Simulation summary

Sc2Ge3Te6 [R3m], +2% biaxial strain in the (0001) plane | rev-vdW-DF2 | average volume per atom: 29.0 Å3/atom
ZnPbSeTe [R3m, #160] | vdW-DF | ΔEf: -0.42 eV atom⁻¹
Ti2ZnMgO6 [C2/c, #15] | DFT (PBEsol) | calculated minimum direct band gap: 3.550 eV
TiZrSrBaO6 [Pmmm, #47] | rVV10+U | directional harmonic mean hole mass ⟨1/mh*⟩⁻¹: 1.373 m_e
Mo2W2TaC5 [P3m1, #156], ordered P3m1 structure with 7% unlike-atom pairs | r2SCAN meta-GGA | calculated VBM–CBM gap: 0.00 eV
Cd2SeTe [P3m1, #156] | AM05 | average volume per atom: 32.1 Å3/atom
C15 V2Zr [Fd-3m, #227], under biaxial strain of -1.2% in the (001) plane | PET-OMAD-S (machine-learned potential) | average volume per atom: 15.9 Å3/atom [experimental value: unstrained V2Zr (Fd-3m): volume = 17.01 Å³/atom (diffraction)]
SnTi2ZrO8 [Imm2, #44] | MS2 (remark: doubtful: it includes the strain energy of another functional's geometry) | ΔEf: -2.85 eV atom⁻¹
Sn4Ag3Au2Co3 [P2/m, #10] | DFT (PBE) | net magnetization: 0.21 Bohr magnetons per atom
Bi4Te2Se [R-3m, #166], uniaxial strain ε = +1.6% along [1-100] | PET-OMAD-S+D3(BJ) (machine-learned potential) | strain energy Es: 0.356 meV/atom | σ (uniaxial, tension positive): 0.316 GPa
W2SSe3 [P-6m2, #187], uniaxial strain ε = -1% along [11-20] | DFT-LDA | strain energy Es: 1.242 meV/atom | σ (uniaxial, tension positive): -2.202 GPa
In2PAs [Pm, #6], under biaxial strain of +1% in the (001) plane | r2SCAN0 | calculated VBM–CBM gap: 1.64 eV
Al2InScN4 [Pm, #6] | WC | calculated minimum direct band gap: 2.231 eV
GaCuAsCl [I212121, #24], under biaxial strain of -1.6% in the (100) plane | WC (remark: doubtful: the gap is so narrow that the bands may be crossed or inverted) | calculated VBM–CBM gap: 0.14 eV
2H-copper indium oxide, under biaxial strain of -3% in the (0001) plane | PBE+D3(BJ) | strain energy Es: 14.54 meV/atom | direction-averaged in-plane stress σip (positive for tension): -5.764 GPa
Al2NP [P-3m1, #164] | r2SCAN meta-GGA | average DOS within approximately ±0.2 eV of the Fermi level: 0.197 states/eV per atom
AgYSi [P-62m, #189] | r2SCAN meta-GGA | C33: 169.3 GPa | C44: 71.30 GPa | Poisson's ratio (Hill): 0.239 | longitudinal wave speed cL in a polycrystal: 5.280 km/s | aggregate shear-wave velocity VS: 3.090 km/s | θD from elastic constants: 375.9 K
InScYN3 [P3m1, #156], in the unit cell of YScGaN3 | DFT (PBE) | min. optical phonon freq. at Γ (imag. as negative): 123.2 cm^-1 | average high-frequency dielectric constant: 9.091
InGaS2, sheet | r2SCAN meta-GGA | average nearest-neighbor distance ⟨dNN⟩: 2.435 Å | z_max − z_min of the atomic positions: 4.897 Å | lattice parameter a: 3.727 Å | mean distance between the sulfur site and the 3 closest atoms: 2.435 Å
TeSeMoO9 [Amm2, #38] | DFT (PBE) | average volume per atom: 13.4 Å3/atom
ReTiS2Se2 [P3m1, #156] | PBE+D3(BJ) | net magnetization: 0.07 Bohr magnetons per atom
Pb3ZrNb2O9 [Cmmm], +2.4% biaxial strain in the (001) plane | r2SCAN meta-GGA | average volume per atom: 14.2 Å3/atom
WMoO6 [P4mm] | vdW-DF-cx | average volume per atom: 14.1 Å3/atom
SnCsI2Br [P4/mmm, #123], under biaxial strain of +1.6% in the (001) plane | DFT (PBE) | average volume per atom: 48.2 Å3/atom
PdSeS [Pca21], +1.6% biaxial strain in the (001) plane, other dimensions held | rev-vdW-DF2 | direction-averaged in-plane stress σip (positive for tension): 2.894 GPa
ScSi2TaO8 [I-4m2] | LAK (remark: doubtful: it includes the strain energy of another functional's geometry) | ΔEf: -3.27 eV atom⁻¹
zinc-blende indium arsenide [F-43m, #216], under biaxial strain of +2.4% in the (111) plane | PBEsol+D3(BJ) (remark: without LO-TO splitting) | ω_max(Γ): 218 cm^-1 [experimental value: unstrained InAs (F-43m): highest zone-centre phonon = 215 cm⁻¹ (polycrystal, far-infrared reflectivity)]
TiSiO4 [Cmmm] | MS2 | calculated minimum direct band gap: 1.502 eV
Al2In3BP6 [Cm, #8] | SevenNet-0 (machine-learned potential) | min. optical phonon freq. at Γ (imag. as negative): 40.17 cm^-1
MnTe [P63/mmc] | vdW-DF | calculated VBM–CBM gap: 0.00 eV [experimental value: band gap = 1.3 eV (approximate)]
wurtzite gallium nitride, under biaxial strain of +3% in the (11-20) plane | Tersoff (force field) (remark: without LO-TO splitting) | ω_max(Γ): 753 cm^-1 [experimental value: unstrained GaN (P63mc): highest zone-centre phonon = 692 cm⁻¹ (300 K, inelastic x-ray scattering)]
Mg2GaVP4 [I-4], +2% biaxial strain in the (100) plane, other dimensions held | PET-OMAD-S (machine-learned potential) | strain energy Es: 7.506 meV/atom | direction-averaged in-plane stress σip (positive for tension): 2.641 GPa